Relaxed structures from a DFT study of C on Si's site in Si2ON2 (Cmc21)

They can include metastable forms and reference structures, such as a clean host or a free molecule. Learned potentials proposed many of the starting structures, and made any amorphous part.

A periodic cell (CN32O16Si31, charge -3, net moment 1 μB), relaxed in HSE06 with forces of up to 0.13 eV/Å left:
80
Lattice="8.8846 -5.5009 0 -8.8846 -5.5009 0 0 -5.5009 -9.712" pbc="T T T"
Si -2.979 -12.944 -9.677
Si 2.993 -12.937 -9.659
Si -1.573 -10.192 -9.691
Si 1.634 -10.174 -9.701
O 4.563 -12.389 -9.559
O -4.509 -12.292 -9.634
O 0.03 -9.877 -9.516
N -7.105 -11.711 -9.115
N -6.06 -8.896 -8.967
N -2.493 -8.925 -8.953
N 2.555 -8.904 -8.959
N 5.819 -8.916 -8.987
N -1.686 -6.252 -9.011
N -1.957 -11.698 -8.949
N 2.021 -11.66 -8.936
O -0.462 -14.77 -8.744
Si -5.92 -9.056 -7.362
Si 5.936 -9.077 -7.367
Si 1.561 -6.237 -7.374
Si -1.549 -11.879 -7.294
Si 1.611 -11.845 -7.283
Si -2.828 -9.081 -7.268
Si 2.879 -9.055 -7.266
Si -1.534 -6.273 -7.31
O 0.033 -12.127 -7.035
O -4.367 -9.376 -6.875
O 0.027 -6.531 -6.944
O 4.393 -9.36 -6.796
N -6.843 -10.307 -6.558
N 2.442 -7.536 -6.559
N -2.464 -13.102 -6.514
N 2.529 -13.074 -6.513
N -1.905 -10.345 -6.533
N 1.94 -10.31 -6.528
N 6.819 -10.344 -6.522
N -2.397 -7.578 -6.526
Si -1.566 -10.221 -4.855
Si -5.943 -7.474 -4.874
Si 2.816 -7.468 -4.856
Si 5.984 -7.469 -4.874
Si -1.59 -4.679 -4.889
Si 1.599 -4.69 -4.905
Si 1.607 -10.225 -4.846
Si -2.784 -7.46 -4.847
O 0.009 -4.359 -4.702
O 0.02 -10.015 -4.601
O -4.368 -7.179 -4.617
O 4.401 -7.179 -4.64
N -2.039 -11.696 -4.103
N 2.057 -11.719 -4.114
N -6.336 -8.983 -4.108
N 6.376 -8.959 -4.079
N -2.377 -8.939 -4.05
N -1.914 -6.185 -4.084
N 1.943 -6.193 -4.094
N 2.416 -8.953 -4.017
Si -7.319 -6.469 -2.49
Si 7.363 -6.393 -2.475
O 0.01 -1.442 -2.48
Si 1.607 -6.355 -2.405
Si -1.571 -6.338 -2.4
Si 2.987 -3.655 -2.444
Si -2.92 -3.605 -2.409
Si 2.762 -9.166 -2.274
Si -2.702 -9.143 -2.329
O -4.315 -9.494 -2.228
O 4.384 -9.45 -2.183
O 0.018 -6.604 -2.176
N -1.629 -10.358 -1.683
N -6.35 -7.663 -1.716
N 6.404 -7.595 -1.688
N 2.033 -4.857 -1.661
N -1.973 -4.834 -1.651
N 1.8 -10.508 -1.624
N -2.467 -7.584 -1.645
N 2.5 -7.592 -1.632
C -7.812 -5.391 -0.389
Si -0.755 -10.391 -0.064
Si 2.881 -1.88 -0.054
Si -2.781 -1.864 -0.005

A periodic cell (CN32O16Si31, charge -4), relaxed in HSE06 with forces of up to 0.19 eV/Å left:
80
Lattice="8.8846 -5.5009 0 -8.8846 -5.5009 0 0 -5.5009 -9.712" pbc="T T T"
Si -2.969 -12.947 -9.672
Si 3 -12.929 -9.652
Si -1.574 -10.183 -9.694
Si 1.638 -10.187 -9.689
O 4.568 -12.362 -9.55
O -4.502 -12.321 -9.597
O 0.03 -9.873 -9.51
N 1.784 -6.269 -9.108
N -2.499 -8.918 -8.958
N 5.862 -8.911 -8.968
N -1.684 -6.253 -9.017
O -0.364 -14.804 -8.857
N -1.956 -11.687 -8.949
N 2.008 -11.673 -8.917
N 2.579 -8.954 -8.937
N -6.017 -8.872 -8.932
Si 5.919 -9.066 -7.352
Si 1.567 -6.224 -7.395
Si -1.554 -11.859 -7.291
Si 1.607 -11.849 -7.256
Si -2.827 -9.056 -7.269
Si -5.912 -9.04 -7.329
Si -1.528 -6.252 -7.321
Si 2.858 -9.071 -7.239
O 0.021 -12.136 -7.032
O 0.029 -6.508 -6.944
O -4.354 -9.365 -6.846
O 4.384 -9.363 -6.782
N 2.428 -7.537 -6.564
N -2.482 -13.081 -6.523
N 2.516 -13.072 -6.473
N -6.832 -10.308 -6.548
N -1.895 -10.317 -6.545
N 1.937 -10.327 -6.486
N 6.834 -10.319 -6.526
N -2.404 -7.55 -6.528
Si -1.571 -10.204 -4.859
Si 2.795 -7.466 -4.866
Si 5.961 -7.451 -4.886
Si -1.581 -4.664 -4.889
Si 1.611 -4.683 -4.897
Si 1.605 -10.265 -4.78
Si -5.981 -7.446 -4.812
Si -2.803 -7.441 -4.846
O 4.381 -7.175 -4.656
O 0.016 -4.353 -4.703
O 0.008 -10.004 -4.598
O -4.381 -7.164 -4.612
N -2.107 -11.66 -4.125
N -6.319 -8.996 -4.093
N -2.375 -8.917 -4.057
N 6.384 -8.937 -4.089
N -1.924 -6.166 -4.082
N 1.936 -6.189 -4.093
N 2.026 -11.734 -4.031
N 2.416 -8.938 -4.034
O 8.836 -7.024 -2.704
Si 7.359 -6.41 -2.525
Si -1.568 -6.336 -2.401
Si 1.618 -6.341 -2.4
Si -2.917 -3.593 -2.417
Si 3.003 -3.645 -2.429
Si -2.683 -9.153 -2.333
Si 2.766 -9.128 -2.295
Si -7.431 -6.441 -2.278
O -4.293 -9.514 -2.221
O 4.395 -9.422 -2.2
O 0.022 -6.594 -2.18
N -1.609 -10.382 -1.712
N 1.796 -10.374 -1.693
N -6.315 -7.676 -1.697
N 6.399 -7.588 -1.693
N -1.973 -4.828 -1.655
N -2.455 -7.588 -1.641
N 2.536 -7.549 -1.634
N 2.037 -4.849 -1.649
C -7.873 -5.736 -0.564
Si -0.678 -10.461 -0.119
Si -2.783 -1.851 -0.013
Si 2.885 -1.921 -0.034

A periodic cell (CN32O16Si31, charge -3, net moment 1 μB), relaxed in DD-RSH-CAM with forces of up to 0.35 eV/Å left:
80
Lattice="8.8846 -5.5009 0 -8.8846 -5.5009 0 0 -5.5009 -9.712" pbc="T T T"
Si -2.981 -12.941 -9.675
Si 2.991 -12.944 -9.66
O -4.518 -12.348 -9.674
Si -1.572 -10.203 -9.692
Si 1.635 -10.188 -9.699
O 4.566 -12.448 -9.593
O 0.031 -9.934 -9.548
N -7.083 -11.715 -9.111
N 5.848 -8.888 -8.955
N -1.706 -6.253 -9.01
N -1.991 -11.685 -8.932
N 2.053 -11.654 -8.926
N -6.085 -8.872 -8.934
N -2.459 -8.926 -8.945
N 2.528 -8.908 -8.948
O -0.453 -14.809 -8.756
Si 1.566 -6.222 -7.375
Si -1.556 -11.866 -7.288
Si 1.608 -11.84 -7.285
Si -2.817 -9.064 -7.265
Si 2.863 -9.051 -7.259
Si 5.923 -9.06 -7.346
Si -5.919 -9.043 -7.343
Si -1.53 -6.254 -7.311
O 0.028 -12.077 -7.08
O 0.03 -6.468 -6.979
O -4.358 -9.31 -6.899
O 4.379 -9.313 -6.813
N 2.408 -7.541 -6.55
N -2.445 -13.098 -6.497
N 2.495 -13.076 -6.493
N -6.81 -10.315 -6.54
N -1.933 -10.343 -6.519
N 1.961 -10.322 -6.511
N 6.798 -10.339 -6.514
N -2.365 -7.573 -6.517
Si -5.944 -7.484 -4.867
Si 2.814 -7.476 -4.856
Si 5.982 -7.473 -4.868
Si -1.589 -4.688 -4.888
Si 1.603 -4.7 -4.897
Si -1.567 -10.232 -4.85
Si 1.605 -10.237 -4.837
Si -2.78 -7.465 -4.846
O 4.399 -7.236 -4.664
O 0.01 -4.417 -4.722
O 0.018 -10.08 -4.627
O -4.365 -7.239 -4.65
N -2.069 -11.692 -4.091
N 2.086 -11.718 -4.104
N -6.358 -8.982 -4.093
N 6.405 -8.954 -4.072
N -1.948 -6.177 -4.071
N 1.975 -6.192 -4.083
N 2.392 -8.954 -4.013
N -2.347 -8.935 -4.045
O 0.011 -12.383 -2.51
Si -7.317 -6.462 -2.492
Si 7.361 -6.388 -2.479
Si -1.572 -6.33 -2.397
Si 1.609 -6.348 -2.403
Si -2.917 -3.597 -2.41
Si 2.985 -3.65 -2.437
Si 2.762 -9.161 -2.279
Si -2.696 -9.131 -2.331
O -4.311 -9.434 -2.244
O 4.384 -9.395 -2.205
O 0.019 -6.544 -2.214
N -1.652 -10.368 -1.674
N -6.39 -7.675 -1.708
N 6.439 -7.604 -1.68
N 1.826 -10.517 -1.621
N -2.434 -7.587 -1.632
N 2.467 -7.601 -1.624
N 2.065 -4.868 -1.648
N -2.002 -4.839 -1.643
C -7.798 -5.409 -0.395
Si -0.763 -10.416 -0.069
Si 2.869 -1.898 -0.056
Si -2.776 -1.88 -0.006

A periodic cell (CN32O16Si31, charge -4), relaxed in DD-RSH-CAM with forces of up to 0.20 eV/Å left:
80
Lattice="8.8846 -5.5009 0 -8.8846 -5.5009 0 0 -5.5009 -9.712" pbc="T T T"
Si -2.972 -12.947 -9.671
Si 2.997 -12.935 -9.651
Si -1.574 -10.193 -9.693
Si 1.639 -10.197 -9.689
O -4.509 -12.37 -9.634
O 4.57 -12.418 -9.585
O 0.031 -9.93 -9.542
N 1.797 -6.269 -9.104
N -1.705 -6.25 -9.014
N -1.986 -11.679 -8.938
N 2.036 -11.664 -8.908
N 2.551 -8.951 -8.929
N -6.044 -8.854 -8.909
N -2.468 -8.917 -8.948
N 5.889 -8.889 -8.945
O -0.363 -14.839 -8.845
Si 1.566 -6.213 -7.395
Si -1.557 -11.851 -7.29
Si 1.608 -11.844 -7.257
Si 5.918 -9.054 -7.341
Si -5.912 -9.028 -7.319
Si -2.819 -9.046 -7.265
Si -1.526 -6.238 -7.321
Si 2.852 -9.064 -7.236
O 0.02 -12.086 -7.073
O 0.029 -6.452 -6.972
O -4.349 -9.307 -6.871
O 4.38 -9.316 -6.806
N 2.401 -7.54 -6.556
N -2.458 -13.082 -6.507
N 2.487 -13.077 -6.457
N -6.805 -10.313 -6.537
N -1.92 -10.322 -6.531
N 1.958 -10.332 -6.477
N 6.812 -10.321 -6.514
N -2.375 -7.55 -6.519
Si -1.571 -10.214 -4.854
Si 2.795 -7.474 -4.865
Si 5.962 -7.458 -4.881
Si -1.582 -4.673 -4.886
Si 1.614 -4.694 -4.894
Si 1.605 -10.274 -4.779
Si -5.982 -7.455 -4.807
Si -2.801 -7.448 -4.845
O 4.382 -7.23 -4.682
O 0.016 -4.41 -4.721
O 0.008 -10.066 -4.623
O -4.38 -7.223 -4.64
N -2.13 -11.659 -4.114
N -6.341 -8.995 -4.083
N 6.408 -8.934 -4.079
N -1.951 -6.164 -4.072
N 1.963 -6.188 -4.083
N 2.053 -11.731 -4.022
N -2.349 -8.915 -4.049
N 2.392 -8.936 -4.03
O -0.045 -12.454 -2.715
Si 7.356 -6.402 -2.524
Si -1.57 -6.329 -2.398
Si 1.618 -6.336 -2.398
Si -2.914 -3.585 -2.415
Si 3.002 -3.642 -2.427
Si -2.682 -9.147 -2.333
Si 2.765 -9.122 -2.298
Si -7.426 -6.434 -2.277
O -4.291 -9.465 -2.241
O 4.395 -9.363 -2.222
O 0.021 -6.539 -2.215
N -1.63 -10.387 -1.698
N 1.823 -10.383 -1.685
N -6.342 -7.688 -1.691
N 6.432 -7.596 -1.684
N -2.429 -7.594 -1.632
N 2.504 -7.558 -1.624
N 2.062 -4.858 -1.641
N -1.999 -4.833 -1.647
C -7.867 -5.741 -0.564
Si -0.685 -10.472 -0.114
Si -2.778 -1.865 -0.012
Si 2.874 -1.931 -0.036
